## Ir3Mg2Sb(10-10) surface in #164, d_slab = 3.8 Å
DFT-PBEsol results
calculated energy gap: 0.0 eV

## HfSi3Ta4 in #140
HISS results
calculated energy gap: 0.0 eV

## Au2Ta3 in #139
HSE03 results
calculated energy gap: 0.0 eV

## SrPt3Ga2 in P6/mmm
DFT-r2SCAN results
calculated energy gap: 0.0 eV

## N3Sc2Zr, film, in (001) orientation,, film thickness ~10 Å, {110}-oriented with respect to the parent cubic axes, In in place of the outermost Sc
DFT-PBEsol results
calculated energy gap: 0.0 eV

## GeSi5(100) surface in #31, H-terminated 7.7 Å slab
DFT (LDA) results
calculated energy gap: 1.1 eV

## Al4CoPt2(0001) surface in #166, d_slab = 20.3 Å
HSEsol+SOC results
calculated energy gap: 0.0 eV

## K2NiF4-type Ba2O4Zr(100) surface, d_slab = 4.2 Å
DFT-HSE06 results
calculated energy gap: 3.8 eV

## Au2CoF12Fe in #2
r2SCAN+rVV10 results
calculated energy gap: 0.7 eV

## GaHRbSb(11-20) surface in #156, d_slab = 6.5 Å
HISS results
calculated energy gap: 1.8 eV

## Ag3BaO6Sr2 in #12
DFT-r2SCAN results
calculated energy gap: 0.0 eV

## Ge2SSn2Te3 in #6
DFT-HSE06 results
calculated energy gap: 0.8 eV

## CrSiTe3 in #148, 2D sheet, number of layers: 1
DFT-HSE06 results
calculated energy gap: 1.0 eV
measured: bulk CrSiTe3 (layered rhombohedral R-3): band gap 0.4 eV (single crystal, 300 K, UV-visible absorption)

## AgInSe2(100) surface in #33, d_slab = 3.7 Å
HISS results
calculated energy gap: 3.3 eV
measured: bulk AgInSe2 (I-42d): band gap 1.18 eV

## Mg2Nb2O7(110) surface in #12, d_slab = 10.4 Å
DFT-PBEsol results
calculated energy gap: 3.1 eV

## NiTi4Zn(110) surface in #123, d_slab = 4.2 Å
DFT-HSE06 results
calculated energy gap: 0.0 eV

## Cl6Cs2Mn(110) surface in #225, d_slab = 14.3 Å
DFT-HSE06 results
calculated energy gap: 2.2 eV

## CoAuIn in P3m1
HSEsol results
calculated energy gap: 0.0 eV

## Ge2O3 in #148
DFT (LDA) results
calculated energy gap: 2.8 eV

## GaLaRh(100) surface in #129, d_slab = 6.4 Å
DFT-PBEsol results
calculated energy gap: 0.0 eV

## Fe4Pt3Ni2 in C2/m
PBEsol+DMFT results
calculated energy gap: 0.0 eV

## BiNiTe(11-20) surface in #156, d_slab = 8.0 Å
DFT (LDA) results
calculated energy gap: 0.0 eV

## NbNi2(001) surface in #63, d_slab = 11.0 Å
HSEsol results
calculated energy gap: 0.0 eV

## La2Zn2AlIn in Cm
AM05 results
calculated energy gap: 0.0 eV

## CaI6Th in #12
HISS+SOC results
calculated energy gap: 3.6 eV

## zircon-type ScVO4 in I41/amd, (110) surface, 12.0 Å film
HISS results
calculated energy gap: 4.8 eV
measured: bulk ScVO4 (I41/amd): optical gap 3.49 eV (77 K, lowest band of the luminescence excitation spectrum)

## MnFe3Ni2 in P4mm, (110) surface, 8.0 Å film
DFT-HSE06 results
calculated energy gap: 0.0 eV

## CaZn2Bi2 in P-3m1, (10-11) surface, 7.0 Å film
DFT-HSE06 results
calculated energy gap: 0.7 eV

## Fe3Ta in #221
DFT-r2SCAN results
calculated energy gap: 0.0 eV

## HgS(100) surface in #31, d_slab = 3.8 Å
DFT-PBEsol results
calculated energy gap: 1.0 eV
measured: bulk HgS (α, P3121): band gap 2.03 eV (direct)

## As2BaLi4 in #166
HISS results
calculated energy gap: 1.5 eV

## Al4Ir5Mo(101) surface in #123, d_slab = 5.7 Å
DFT-HSE06 results
calculated energy gap: 0.0 eV